Computed values

r2SCAN run on tetragonal CoIrLaSi2 [I-4m2] finished: a = 4.039 Å, cell length c = 10.37 Å, density ρ = 8.761 g/cm3, average nearest-neighbor distance = 2.520 Å
r²SCAN+D3(BJ) run on cubic krypton [Fm-3m], pressurized to 1 GPa finished: CBM effective mass = 0.42 m₀; vs experiment: Kr (solid, Fm-3m) at ambient pressure: electron mass = 0.5 m_e (from Wannier series of methyl iodide impurity, impurity absorption spectra)
TASK run on chalcopyrite cadmium silicon diarsenide, under uniaxial strain of +1% in the [001] direction finished: calculated E_gap = 1.75 eV; vs experiment: unstrained CdSiAs2 (I-42d): band gap = 1.6 eV
MACE-MPA-0 (machine-learned potential) run on monoclinic CuF4Ge [C2/c], pressurized to 3 GPa finished: atomic volume = 13.2 A^3/atom
r2SCAN run on orthorhombic CaH5Ti [Imma] finished: net magnetization = 0.14 μB per atom
MACE-MPA-0 (machine-learned potential) run on tetragonal Lu3Ni2Pd [P4/mmm], lattice fixed to that of Sc3PdNi2 finished: elastic stiffness c44 = 49.37 GPa, isotropic Poisson ratio (VRH) = 0.361, longitudinal sound speed in the polycrystalline material = 4.170 km s⁻¹, shear sound speed (polycrystalline) = 1.945 km s⁻¹, Debye temperature from elastic constants = 255.3 K
LDA run on monoclinic STeV [P2/m], ferromagnetic order finished: mean density of states in a window of roughly ±0.4 eV centred on E_F = 0.734 states/eV per atom, spin polarisation in the vicinity of the Fermi level = 4.21 %, maximum site-projected spin moment = 0.555 μ_B
PBEsol run on hexagonal C2InPbSc4 [P-6m2] finished: formation energy per atom = -0.64 eV/atom
r²SCAN+D3(BJ) run on Hg2SO4 [P2/c], +1.2% biaxial strain in the (001) plane finished: maximum distance from Hg to its first-shell neighbors = 2.230 Å, strain component in the direction normal to (001) = -1.532 %
optB86b-vdW run on cubic Cd8Cu3Ir [Pm-3m] finished: calculated E_gap = 0.00 eV
r2SCAN run on monoclinic HgO6Zn5 [C2/m] finished: calculated E_g (direct) = 0.263 eV
r2SCAN run on trigonal HfN3TaV [P3m1] finished: density ρ = 12.13 g/cm3, average nearest-neighbor distance = 2.161 Å, a = 3.099 Å, cell length c = 7.448 Å, V-site bond length averaged over the 6 nearest neighbours = 2.132 Å
PET-OMat-S (machine-learned potential) run on cubic CuV [Pm-3m], lattice fixed to that of VRu finished: elastic stiffness c11 = 103.0 GPa, elastic stiffness c12 = 152.1 GPa, elastic stiffness c44 = 81.68 GPa
RPA@r²SCAN run on cubic Hf3NTa [Pm-3m] finished: formation energy per atom = -0.69 eV/atom
PBEsol run on orthorhombic GaMgNiO4 [Imma] finished: mean density of states in a window of roughly ±0.4 eV centred on E_F = 0.243 states/eV per atom, spin polarisation in the vicinity of the Fermi level = 60.24 %
r²SCAN+rVV10 run on orthorhombic BCCoSc [Pmc21] finished: atomic volume = 10.9 A^3/atom
r2SCAN run on tetragonal CdGaNi4Ti2 [P4/mmm] (remark: without LO-TO splitting) finished: highest-frequency Γ mode without LO–TO splitting = 282 cm-1
r2SCAN run on HfW2N3 [P21/m] finished: mean density of states in a window of roughly ±0.4 eV centred on E_F = 0.279 states/eV per atom, isotropic shear modulus μ (Hill approximation) = 152.8 GPa, VRH-averaged elastic modulus E = 395.2 GPa, isotropic Poisson ratio (VRH) = 0.293, longitudinal sound speed in the polycrystalline material = 5.839 km s⁻¹, shear sound speed (polycrystalline) = 3.157 km s⁻¹
PBEsol+DMFT run on rhombohedral HfN5Ti2V2 [R3m] finished: largest persistent d-electron local moment in the paramagnet = 1.368 μ_B, largest instantaneous d-shell moment m_inst = 2.159 μ_B, mass enhancement factor = 2.472
EAM (force field) run on monoclinic Co2Cu [P2/m] finished: lowest q = 0 optical phonon frequency ν_opt (minus sign if imaginary) = 106.4 cm-1
r2SCAN run on trigonal Ge2Si7Sn3 [P3m1], (11-20)-plane biaxial strain: -2% finished: atomic volume = 23.3 A^3/atom
PBEsol run on tetragonal CoGa2SrZn [P4/mmm] finished: reflectance (589 nm) = 52.61 %, n(589 nm) = 4.130, extinction coefficient at 589 nm = 2.923, n(193 nm) = 1.061, extinction coefficient at 193 nm = 1.977
BEEF-vdW run on monoclinic N6Ta5W3 [C2/m] finished: mean density of states in a window of roughly ±0.4 eV centred on E_F = 0.408 states/eV per atom
r²SCAN+D3(BJ) run on monoclinic HfSe8TaZr2 [P2/m] finished: formation energy per atom = -1.39 eV/atom